{"compound": "RaTe2", "space_group": "C2/c, #15", "method": "GGA-PBEsol", "volume per atom [Å³/atom]": 42}
{"compound": "Cd4S3Te", "space_group": "Cm", "method": "r²SCAN", "volume per atom [Å³/atom]": 28}
{"compound": "Sn2Cu", "space_group": "C2/c, #15", "method": "r2SCAN+SOC", "volume per atom [Å³/atom]": 22}
{"compound": "HfIr2Ga", "space_group": "I4/mmm, #139", "method": "r2SCAN+D3(BJ)", "volume per atom [Å³/atom]": 15}
{"compound": "Ba2Cu3AgO4", "space_group": "C2/m, #12", "system": "-2% uniaxial strain along [010]", "method": "r2SCAN+rVV10", "volume per atom [Å³/atom]": 17}
{"compound": "YLuV2Se8", "space_group": "I-4", "method": "r2SCAN-L", "volume per atom [Å³/atom]": 25}
{"compound": "Si", "space_group": "Ia-3", "system": "+2.4% uniaxial strain along [111]", "measured": "unstrained Si (Ia-3): volume = 18.26 Å³/atom (diffraction)", "method": "vdW-DF3-opt1", "volume per atom [Å³/atom]": 19}
{"compound": "CsKAuP", "space_group": "P21/m, #11", "method": "r²SCAN", "volume per atom [Å³/atom]": 32}
{"compound": "ordered Sn0.5Ge0.4Si0.1", "space_group": "Imm2, #44", "system": "at 6 GPa", "method": "vdW-DF-C09", "volume per atom [Å³/atom]": 26}
{"compound": "Be3Cd3SeTe5", "space_group": "P3m1, #156", "method": "GGA-PBEsol", "volume per atom [Å³/atom]": 27}
{"compound": "Mg2SiO4", "space_group": "Cmc21, #36", "system": "at 5 GPa", "measured": "Mg2SiO4 (Pnma) at ambient pressure: volume = 10.31 Å³/atom (77 K, diffraction)", "method": "GGA-PBEsol", "volume per atom [Å³/atom]": 9}
{"compound": "BaSr2S3", "space_group": "P-3m1, #164", "method": "r2SCAN+D3(BJ)", "volume per atom [Å³/atom]": 29}
{"compound": "PbSi2", "space_group": "P2/m", "method": "PET-MAD-S 1.6 (machine-learned potential)", "volume per atom [Å³/atom]": 26}
{"compound": "Cs2RbAsF6", "space_group": "Fm-3m, #225", "method": "HSE06", "volume per atom [Å³/atom]": 21}
{"compound": "Mg2Hg4Te5Se", "space_group": "Cm, #8", "method": "GGA-PBEsol", "volume per atom [Å³/atom]": 33}
{"compound": "TiIrBi", "space_group": "F-43m", "method": "r²SCAN", "volume per atom [Å³/atom]": 21}
{"compound": "LaFeF6", "space_group": "Fm-3m, #225", "system": "+1.6% biaxial strain in the (110) plane", "method": "GGA-PBEsol", "volume per atom [Å³/atom]": 20}
{"compound": "MgSnSeO6", "space_group": "P312, #149", "method": "SevenNet-l3i5 (machine-learned potential)", "volume per atom [Å³/atom]": 12}
{"compound": "LaPt3Al2", "space_group": "P6/mmm, #191", "method": "LDA", "volume per atom [Å³/atom]": 17}
{"compound": "KRhF6", "space_group": "R-3, #148", "method": "GGA-PBEsol", "volume per atom [Å³/atom]": 15}
{"compound": "Pb5HgSe3Te3", "space_group": "P3m1, #156", "method": "GGA-PBEsol", "volume per atom [Å³/atom]": 30}
{"compound": "NbSeS4", "space_group": "C2/c, #15", "method": "rev-vdW-DF2", "volume per atom [Å³/atom]": 22}
{"compound": "Zr2AlSb3", "space_group": "P-4m2", "method": "SCAN", "volume per atom [Å³/atom]": 22}
{"compound": "BaSiCl4F2", "space_group": "I4/mmm, #139", "method": "PET-MAD-S 1.6+D3(BJ) (machine-learned potential)", "volume per atom [Å³/atom]": 29}
{"compound": "Ag3Cd2BiO6", "space_group": "C2/m", "system": "-2% biaxial strain in the (010) plane", "method": "HSE06", "volume per atom [Å³/atom]": 15}
{"compound": "BaYAu2", "space_group": "P4/mmm, #123", "method": "MS-B86bl", "volume per atom [Å³/atom]": 27}
{"compound": "SiP", "space_group": "R3m, #160", "measured": "SiP (Cmc21): volume = 20.64 Å³/atom (293 K, diffraction)", "method": "r2SCAN+D3(BJ)", "volume per atom [Å³/atom]": 20}
{"compound": "Pb3SnS4", "space_group": "R-3m, #166", "system": "+1.2% biaxial strain in the (0001) plane", "method": "GGA-PBEsol", "volume per atom [Å³/atom]": 25}
{"compound": "ordered ScGa0.5Al1.5P3", "space_group": "P31m, #157", "method": "r2SCAN+D3(BJ)-ATM", "volume per atom [Å³/atom]": 22}
{"compound": "La2Ge2Se", "space_group": "R-3m, #166", "system": "at 4 GPa", "method": "LDA", "volume per atom [Å³/atom]": 23}
{"compound": "BaSO3", "space_group": "P21/m, #11", "method": "r²SCAN", "volume per atom [Å³/atom]": 16}
{"compound": "ScLaPt2Al2", "space_group": "P-3m1, #164", "system": "at 12 GPa", "method": "r²SCAN", "volume per atom [Å³/atom]": 18}